Calculated properties

Compound	Symmetry	Case	Method	Remark	Result	experiment
Ba2LaRuO6	P-1	+1% biaxial strain in the (100) plane, other dimensions held	TASK	not the ground state	largest atomic spin magnetic moment 2.183 Bohr magnetons	unstrained Ba2LaRuO6 (P-1): ordered moment = 1.96 μB (powder, for Ru, neutron diffraction)
Ag2ZrCl6	R-3	+2% biaxial strain in the (0001) plane	rVV10	-	atomic volume 25 Å^3/atom	-